According to GGA-PBEsol, BiNiO3 (R3c) (-0.5% biaxial strain in the (0001) plane) has a lattice strain Δd/d_0 of the (0001) planes of 0.566 %.
According to GGA-PBEsol, Cd2IP (No. 160) (biaxially strained by -1.5% in the (0001) plane) has an a-axis lattice constant of 4.275 Å, a cell parameter along the c axis of 22.83 Å, a D_calc of 5.277 g/cm^3, a mean nearest-neighbor separation of 2.572 Å, a minimum first-shell distance around P of 2.435 Å and a longest P bond length in the first coordination shell of 2.473 Å.
As measured, unstrained Al2O3 (corundum, R-3c) has a highest zone-centre phonon of 751 cm⁻¹ (ceramic, Raman backscattering). According to GGA-PBE, alpha-alumina (biaxially strained by -2.4% in the (0001) plane) (remark: without LO-TO splitting) has a highest phonon wavenumber at q = 0 (without LO–TO splitting) of 755 cm^-1.
At the PET-OMat-S (machine-learned potential) level, Pt3Zn3Ga2 (Pmm2) (remark: without LO-TO splitting) shows a highest phonon wavenumber at q = 0 (without LO–TO splitting) of 222 cm^-1.
Experimentally, unstrained RuSi (FeSi type, P213) has a density of 8.25 g/cm³. At the GGA-PBEsol level, FeSi-type RuSi (P213) (+3% biaxial strain in the (001) plane) shows a D_calc of 8.070 g/cm^3, a mean nearest-neighbor separation of 2.381 Å, a minimum first-shell distance around Si of 2.381 Å, a longest Si bond length in the first coordination shell of 3.019 Å and a lattice strain Δd/d_0 of the (001) planes of -2.881 %.
At the GGA-PBEsol level, manganese(III) phosphate (No. 63) (biaxially strained by -1% in the (001) plane) (remark: doubtful: it includes the strain energy of another functional's geometry) shows an energy relative to the unstrained structure of 0.678 meV/atom.
At the r²SCAN level, ordered Hf0.25Ti0.75Si2 (No. 38) shows an a-axis lattice constant of 7.165 Å, a cell parameter along the b axis of 3.565 Å, a cell parameter along the c axis of 13.83 Å, a D_calc of 5.141 g/cm^3, a mean nearest-neighbor separation of 2.499 Å and a minimum first-shell distance around Ti of 2.582 Å.
According to GGA-PBE, HfO8V2W (No. 65) (spin polarisation off) has a theoretical electronic band gap of 0.00 eV.
According to GGA-PBEsol, LaLu2O6Y (No. 164) has a theoretical minimum direct band gap of 3.158 eV.
According to optB88-vdW, Ge3Si5Ta2W2 (No. 6) has a density of states within about 0.4 eV of the Fermi energy of 0.274 states/eV per atom.
According to GGA-PBE, HgPSe2 (No. 166) (under 0.5 GPa) has a dilatation ΔV/V of -0.865 %.
According to GGA-PBE, CdSeTeZn (No. 156) (biaxially strained by +1.5% in the (10-10) plane) has an energy relative to the unstrained structure of 2.979 meV/atom and an average of the two in-plane principal stresses (tension taken as positive) of 1.133 GPa.
Measurements on Cl3CsCu2 (Cmcm) find a volume of 26.32 Å³/atom (diffraction). At the GGA-PBEsol level, Cl3CsCu2 (No. 63) shows a volume per atom of 25.5 Å³/atom.
According to r²SCAN, Al2Cd2InO8Sc (No. 6) (under 3 GPa) has a theoretical electronic band gap of 2.07 eV.
At the GGA-PBE level, tricalcium tungstate (No. 14) shows a theoretical minimum direct band gap of 3.373 eV.
At the PET-OMAD-S (machine-learned potential) level, W3Mo5N8 (P-6m2) shows a heat of formation of -0.52 eV/atom.
At the LDA level, TaNbAl6 (C2) (remark: doubtful: it includes the strain energy of another functional's geometry) shows an energy difference ΔE with respect to the C2/m arrangement having 50% dissimilar-atom pairs of -0.068 meV/atom.
According to PET-OMat-S (machine-learned potential), Al4Ga4N7Sb (No. 8) has a lowest optical phonon frequency at Γ (imaginary shown as negative) of 64.92 cm^-1.
According to GGA-PBEsol, a 2D slab of nickel oxide (uniaxially strained in-plane by +1.2%, normal to a shortest lattice vector) has a magnetic moment per atom of 0.54 Bohr magnetons per atom.
At the SevenNet-0 (machine-learned potential) level, ordered ZnS0.5Se0.5 (No. 156) (-3.6% (0001) biaxial strain, out-of-plane dimension fixed) shows an energy relative to the unstrained structure of 28.35 meV/atom and an average of the two in-plane principal stresses (tension taken as positive) of -6.196 GPa.
Experimentally, BiTaO4 (P-1) has a band gap of 3.06 eV (powder, UV-vis diffuse reflectance). At the PBE0@PBE level, bismuth tantalate (No. 88) shows a theoretical minimum direct band gap of 5.487 eV.
According to MS2, NiFe (P4mm) (started as P4mm) (remark: doubtful: it includes the strain energy of another functional's geometry) has a heat of formation of -0.01 eV/atom.
At the GGA-PBEsol level, Li7NbO6 (No. 146) shows a volume per atom of 9.2 Å³/atom.
According to GGA-PBEsol, GeHfMo (No. 107) has a heat of formation of -0.34 eV/atom.